Calculated properties

compound & space group & case & theory & remark & CBM effective mass [mₑ] & measured \\
\hline
tetragonal BaTiO$_{3}$ (barium titanate) & #87 & under biaxial strain of +2% in the (001) plane, other dimensions fixed & DFT (PBE) & doubtful & 3.37 & unstrained BaTiO3 (phase not stated): electron mass 10 m_e (smallest effective mass, slightly oxygen-deficient) \\
Mg2Zn3O5 & Imm2 & - & DFT-LDA & - & 0.25 & - \\
β-tridymite SiO2 & P63/mmc & - & DFT (PBEsol) & - & 0.58 & SiO2 (amorphous): electron mass 0.5 m_e (film, tunnelling effective mass, thermally grown thin oxide, Fowler-Nordheim tunnelling) \\
rhombohedral hafnium zinc oxide HfZnO$_{3}$ & #155 & - & WC & - & 0.36 & - \\
trigonal cadmium zinc selenide CdZnSe$_{2}$ & #156 & shear strain of +4.5% between the [1$\bar{1}$00] and [0001] directions & DFT (PBEsol) & doubtful: the differences between the cells may be largely numerical noise or rounding & 0.07 & - \\
orthorhombic Bi$_{2}$WO$_{6}$ (bismuth tungstate) & #64 & -1% strain applied along the [001] axis & DFT (PBE) & doubtful & 0.34 & - \\
tetragonal magnesium tin oxide MgSnO$_{2}$ & #99 & - & DFT-LDA & - & 0.48 & - \\
tetragonal strontium tin oxide Sr$_{3}$Sn$_{2}$O$_{7}$ & #139 & - & r²SCAN+SOC & - & 0.34 & - \\
trigonal Pb$_{2}$Hg$_{2}$S$_{3}$Se & #156 & P = 3 GPa & DFT (PBE) & - & 0.15 & - \\
TiSiO4 & P-3m1 & - & DFT (PBE) & - & 1.27 & - \\
monoclinic indium gallium aluminum nitride In$_{2}$GaAlN$_{4}$ & #6 & +1% strain applied along the [010] axis & DFT-LDA & - & 0.13 & - \\
orthorhombic AlB$_{5}$N$_{6}$ & #38 & P = 6 GPa & LAK & - & 0.50 & - \\
Y3Sc2GaN6 & Cm & - & DFT (PBEsol) & - & 0.21 & - \\
monoclinic Ge$_{3}$Si$_{3}$N$_{8}$ & #9 & (100) plane strained biaxially by -1% & DFT (PBE) & - & 0.38 & - \\
orthorhombic CdGa$_{2}$S$_{4}$ (cadmium thiogallate) & #66 & - & DFT (PBEsol) & - & 0.13 & CdGa2S4 (I-4): electron mass 0.21 m_e (single crystal, along c, 10 K, analysis of measured exciton spectra) \\
monoclinic tungsten molybdenum oxide WMoO$_{6}$ & #6 & under biaxial strain of +3% in the (001) plane, other dimensions fixed & rVV10 & doubtful & 1.25 & - \\